Calculated properties

Formula; Symmetry; Method; Remark; Heat of formation [eV per atom]; experimental value
tetragonal GeBiSbTe4; I-4m2, No. 119; r2SCAN+rVV10; doubtful: it includes the strain energy of another functional's geometry; -0.02; -
YRu3Al2; P6/mmm; r²SCAN; doubtful: it includes the strain energy of another functional's geometry; -0.43; -
tetragonal PbCaRu2O6; I-42m, No. 121; GGA-PBEsol; doubtful: it includes the strain energy of another functional's geometry; -1.53; -
monoclinic W2HfSnTe8; C2/m, No. 12; PET-MAD-S 1.6 (machine-learned potential); -; -0.20; -
tetragonal ordered Ca0.5Ba0.5SnO3; P4/mmm, No. 123; MACE-MPA-0 (machine-learned potential); -; -2.28; -
hexagonal ordered Si0.5Sn0.5; P63mc, No. 186; GGA-PBE; -; 0.16; -
tetragonal Ba2TaHfO6; P4/mmm, No. 123; MACE-MPA-0 (machine-learned potential); -; -3.25; -
orthorhombic ordered IrGe0.25Si0.75; Pmc21, No. 26; SevenNet-0 (machine-learned potential); -; -0.62; -
monoclinic Ga5AlP5As; Cm, No. 8; vdW-DF2; doubtful: it includes the strain energy of another functional's geometry; -0.24; -
tetragonal ordered Ta0.5Nb0.5Te4; P422, No. 89; GGA-PBEsol; -; -0.31; -
orthorhombic InAuS; Cmme, No. 67; PBE+D3(BJ); doubtful: it relaxed to a cell whose proportions differ from the given one's by over 8%; -0.02; -
monoclinic ordered LuGa0.5Al0.5O3; Cm, No. 8; r2SCAN+rVV10; doubtful: it includes the strain energy of another functional's geometry; -3.20; -
monoclinic RuFe6; C2/m, No. 12; GGA-PBE; doubtful: it includes the strain energy of another functional's geometry; 0.08; -
Ta2NbC3; P-6; PW91; doubtful: it includes the strain energy of another functional's geometry; -0.16; -
Cd2Zn3S4Te; R3m; PET-OMat-S (machine-learned potential); -; -0.61; -
trigonal ordered PtS0.75Se1.25; P3m1, No. 156; DFT-LDA; doubtful: it includes the strain energy of another functional's geometry; -0.46; -
Au5CoSn6; P-3m1; SevenNet-0 (machine-learned potential); -; -0.17; -
chalcopyrite ZnSnAs2; -; PET-OMat-S (machine-learned potential); -; -0.18; formation enthalpy -0.152 eV/atom
rhombohedral ordered AlTe0.5Se0.5; R3m, No. 160; DFT-LDA; -; -0.47; -
rhombohedral ordered In0.5Ga0.5Se0.5Te0.5; R3m, No. 160; r²SCAN; doubtful: it includes the strain energy of another functional's geometry; -0.56; -
orthorhombic TiNiSn; Amm2, No. 38; DFT-LDA; -; -0.22; -
Cd3BeS2Se2; Cmm2; GGA-PBEsol; -; -0.63; -
orthorhombic ScPb2BiO6; Amm2, No. 38; LAK; doubtful: it includes the strain energy of another functional's geometry; -1.86; -
hexagonal GaSe; P-6m2, No. 187; PBE+D3(BJ); -; -0.56; formation enthalpy -159 kJ/mol (298 K)